DFT results

## orthorhombic TiGe2O6 (Pbcn)
DD-r²SCANH with spin-orbit coupling results
calculated E_g: 4.82 eV

## NbIr2B2 (Cc), no spin
DFT-PBE results
calculated density: 14.17 g/cc
cohesive energy of the solid: 7.33 eV atom⁻¹
Fermi-level density of states: 0.41 per eV per atom

## monoclinic Mn2(OH)3I (P21/m)
r²SCAN+rVV10 results
ΔE_f: -1.35 eV atom⁻¹

## orthorhombic AlBO3 (Pna21)
DFT-r2SCAN results
ΔE_f: -2.90 eV atom⁻¹

## tetragonal Ba3Mn9Sb2As6 (I-4m2)
r²SCAN+rVV10 results
calculated density: 5.67 g/cc
ΔE vs. competing phases: 37 meV/atom
cohesive energy of the solid: 3.85 eV atom⁻¹

## tetragonal Ca2CuO2F2 (I4/mmm)
DFT-r2SCAN results
atomic volume: 12.4 Å³/atom

## trigonal LuCuBeP2 (P-3m1), spin-paired calculation
DFT-r2SCAN results
atomic volume: 15.8 Å³/atom

## orthorhombic TlCuThSe3 (Cmcm)
DFT-HSE06 results
atomic volume: 28.1 Å³/atom
expt.: volume = 26.79 Å³/atom (100 K, diffraction)

## NiCrReO6 (P-421m)
r²SCAN+U results
largest site-resolved magnetic moment: 2.36 μ_B
spontaneous magnetization: 0.00 T
energy change from FM to the most stable non-FM ordering: -4.1 meV per magnetic atom

## tetragonal Ra2PbMoO6 (I4/m)
DFT-r2SCAN results
ΔE_f: -2.38 eV atom⁻¹

## CsKSrWO5 (P4/nmm)
PBEsol, at 300 K with vibrations results
finite-temperature volume V at room temperature (DFT-PBEsol, vibrations included): 17.53 Å³/atom

## orthorhombic ThIrAl (Pnma)
DFT-PBE results
ΔE_f: -0.94 eV atom⁻¹

## tetragonal GdScBi (I4/mmm)
DFT-r2SCAN results
atomic volume: 27.8 Å³/atom

## tetragonal LuTaO4 (I41/a)
DFT-HSE06 results
atomic volume: 11.9 Å³/atom
expt.: LuTaO4 (P2/c): volume = 11.92 Å³/atom (diffraction)

## tetragonal RaCd2P2 (I4/mmm)
r²SCAN+rVV10 results
calculated density: 6.72 g/cc
ΔE vs. competing phases: 27 meV/atom
cohesive energy of the solid: 2.94 eV atom⁻¹

## hexagonal Rb2ThF6 (P-62m)
DFT-r2SCAN results
r2SCAN electronic dielectric constant: 2.29